monoclinic Ga3In2PAs4 in Cm was studied in r2SCAN meta-GGA, where its cell length a equals 7.114 Å, its unit-cell parameter b equals 20.49 Å and its c-axis lattice parameter equals 4.088 Å. tetragonal Cr2LaSi2C in P4/mmm was studied in r2SCAN meta-GGA, where its cell length a equals 4.001 Å and its c-axis lattice parameter equals 5.433 Å. When Cr2LaSi2C (P4/mmm) is measured, a = 4.063, c = 5.43 Å (polycrystal, powder XRD). cubic Zn4IrY in F-43m was studied in r2SCAN meta-GGA, where its cell length a equals 7.156 Å. Sn substituting for Al (4-fold site) in Ba7Al4Ge9 in Fmm2 (1 in 8) was studied in r2SCAN meta-GGA, where its cell length a equals 10.43 Å, its unit-cell parameter b equals 25.86 Å, its c-axis lattice parameter equals 8.725 Å, its average distance from the dopant site to its 4 nearest neighbors equals 2.748 Å and its ΔV/V (per-atom volumes) equals 0.862 %. Within r2SCAN meta-GGA, tetragonal PbAgSeF in P4/nmm is found to have a cell length a of 4.127 Å and a c-axis lattice parameter of 9.528 Å. Within HSE06+D3, monoclinic MoWZrS6 in Cm is found to have a cell length a of 12.59 Å, a unit-cell parameter b of 3.262 Å, a c-axis lattice parameter of 9.787 Å, a density ρ of 5.395 g/cm3, an average nearest-neighbor distance of 2.409 Å and a lattice angle β of the conventional cell of 120.4 degrees. Within r2SCAN meta-GGA, Nb substituting for Zr in tetragonal Ir5ZrP in P4/mmm (1 in 4) is found to have a cell length a of 3.948 Å, a c-axis lattice parameter of 6.700 Å, an average distance from the dopant site to its 12 nearest neighbors of 2.759 Å and a ΔV/V (per-atom volumes) of -0.668 %. Within r2SCAN meta-GGA, hexagonal SnRhMg2 in P6_3/mmc is found to have a cell length a of 4.526 Å and a c-axis lattice parameter of 8.659 Å. Within r2SCAN meta-GGA, orthorhombic Al3BP2As2 in Pmm2 is found to have a cell length a of 3.743 Å, a unit-cell parameter b of 3.765 Å and a c-axis lattice parameter of 10.97 Å. Ag substituting for Ir in tetragonal AlIr2Ti in I4/mmm (1 in 16) was studied in r2SCAN meta-GGA, where its cell length a equals 4.114 Å, its average distance from the dopant site to its 12 nearest neighbors equals 2.777 Å and its ΔV/V (per-atom volumes) equals 0.844 %. Within r2SCAN meta-GGA, monoclinic Cu3NiPt2 in C2/m is found to have a cell length a of 8.603 Å, a unit-cell parameter b of 2.674 Å, a c-axis lattice parameter of 7.267 Å, a density ρ of 13.92 g/cm3, an average nearest-neighbor distance of 2.549 Å and a lattice angle β of the conventional cell of 114.1 degrees. orthorhombic Al3Ga2P4As in Imm2 was studied in HSE06 hybrid DFT, where its cell length a equals 3.890 Å, its unit-cell parameter b equals 3.890 Å, its c-axis lattice parameter equals 27.50 Å, its density ρ equals 3.346 g/cm3, its average nearest-neighbor distance equals 2.375 Å and its min. internuclear distance equals 2.368 Å. Ti substituting for Mn in tetragonal SnPt9Mn2 in P4/mmm (1 in 4) was studied in r2SCAN meta-GGA, where its cell length a equals 3.954 Å, its c-axis lattice parameter equals 11.85 Å, its average distance from the dopant site to its 12 nearest neighbors equals 2.762 Å and its ΔV/V (per-atom volumes) equals 0.135 %. Fe substituting for Ni (next to 1 Ge and 11 Ni) in tetragonal Ni8Ge in I4/mmm (1 in 24) was studied in r2SCAN meta-GGA, where its cell length a equals 7.427 Å, its c-axis lattice parameter equals 3.522 Å, its average distance from the dopant site to its 12 nearest neighbors equals 2.476 Å and its ΔV/V (per-atom volumes) equals 0.500 %. Within DFT (PBEsol), Co substituting for Rh (4-fold site) in cubic Rh7Yb4Ge6 in Im-3m (1 in 14) is found to have a cell length a of 8.237 Å, an average distance from the dopant site to its 4 nearest neighbors of 2.463 Å and a ΔV/V (per-atom volumes) of -0.701 %. Within r2SCAN meta-GGA, Sc4RuCu2Ga in R-3m is found to have a cell length a of 4.596 Å, a c-axis lattice parameter of 22.61 Å, a density ρ of 5.752 g/cm3, an average nearest-neighbor distance of 2.762 Å and a min. internuclear distance of 2.720 Å. Within DFT (PBEsol), trigonal AgCoRu2 in P3m1 is found to have a cell length a of 2.688 Å, a c-axis lattice parameter of 8.648 Å, a density ρ of 11.32 g/cm3, an average nearest-neighbor distance of 2.563 Å and a min. internuclear distance of 2.501 Å. Within r2SCAN meta-GGA, Y substituting for vanadium in hexagonal GaV2C in P6_3/mmc (25% Y) is found to have a cell length a of 3.048 Å, a c-axis lattice parameter of 13.54 Å, an average distance from the dopant site to its 3 nearest neighbors of 2.399 Å and a ΔV/V (per-atom volumes) of 15.54 %. triclinic Ga5Rh2 in P-1 was studied in r2SCAN meta-GGA, where its cell length a equals 4.753 Å, its unit-cell parameter b equals 6.953 Å and its c-axis lattice parameter equals 7.358 Å. Within r2SCAN+D3(BJ), a 2D form of Pt4S2Se3Te3 is found to have a cell length a of 3.770 Å, a unit-cell parameter b of 6.514 Å and a thickness between the outermost atoms of 8.211 Å. Sn substituting for Bi in trigonal BiGaRbH in P3m1 (1 in 9) was studied in r2SCAN meta-GGA, where its cell length a equals 4.479 Å, its c-axis lattice parameter equals 6.402 Å, its average distance from the dopant site to its 3 nearest neighbors equals 2.702 Å and its ΔV/V (per-atom volumes) equals -0.117 %. Within r2SCAN meta-GGA, Li substituting for Ir in IrSn in P-3m1 (1 in 18) is found to have a cell length a of 3.999 Å, a c-axis lattice parameter of 5.628 Å, an average distance from the dopant site to its 8 nearest neighbors of 2.795 Å and a ΔV/V (per-atom volumes) of 0.371 %. PtPd2Ni5 in Pmm2 was studied in r2SCAN meta-GGA, where its cell length a equals 3.599 Å, its unit-cell parameter b equals 3.714 Å and its c-axis lattice parameter equals 7.418 Å. Within DFT (PBEsol), Al substituting for Cd in zinc-blende CdSe in F-43m (1 in 16) is found to have a cell length a of 6.083 Å, an average distance from the dopant site to its 4 nearest neighbors of 2.443 Å and a ΔV/V (per-atom volumes) of -0.301 %. S substituting for O in defect antifluorite CoLi6O4 (1 in 16) was studied in HSE06 hybrid DFT, where its cell length a equals 6.593 Å, its c-axis lattice parameter equals 4.685 Å, its average distance from the dopant site to its 7 nearest neighbors equals 2.270 Å and its ΔV/V (per-atom volumes) equals 4.538 %. cubic CuPdYLa in F-43m was studied in r2SCAN meta-GGA, where its cell length a equals 7.159 Å. Within r2SCAN meta-GGA, InGa4As2Sb3 in R3m is found to have a cell length a of 4.271 Å and a c-axis lattice parameter of 52.31 Å. Within r2SCAN meta-GGA, Hf substituting for Ca (14-fold site) in monoclinic Mg4Ca8Sr in C2/m (1 in 16) is found to have a cell length a of 13.61 Å, a unit-cell parameter b of 11.90 Å, a c-axis lattice parameter of 6.689 Å, an average distance from the dopant site to its 14 nearest neighbors of 3.725 Å and a ΔV/V (per-atom volumes) of -3.221 %. Within DFT (PBEsol), Te substituting for Se in orthorhombic La2OSe2 in Ibam (1 in 12) is found to have a cell length a of 6.498 Å, a unit-cell parameter b of 12.16 Å, a c-axis lattice parameter of 6.031 Å, an average distance from the dopant site to its 7 nearest neighbors of 3.216 Å and a ΔV/V (per-atom volumes) of 1.354 %. Cl substituting for N in Mn6CN2 in P-31m (1 in 6) was studied in r2SCAN meta-GGA, where its cell length a equals 5.020 Å, its c-axis lattice parameter equals 4.554 Å, its average distance from the dopant site to its 6 nearest neighbors equals 2.353 Å and its ΔV/V (per-atom volumes) equals 9.775 %. Within DFT (PBEsol), trigonal Cu5NiRu2 in P3m1 is found to have a cell length a of 2.572 Å, a c-axis lattice parameter of 16.67 Å, a density ρ of 10.06 g/cm3, an average nearest-neighbor distance of 2.521 Å and a min. internuclear distance of 2.495 Å. Within r2SCAN meta-GGA, Pd8Zn3P2 in Cmmm is found to have a cell length a of 7.668 Å, a unit-cell parameter b of 12.78 Å, a c-axis lattice parameter of 4.057 Å, a density ρ of 9.271 g/cm3, an average nearest-neighbor distance of 2.455 Å and a min. internuclear distance of 2.374 Å.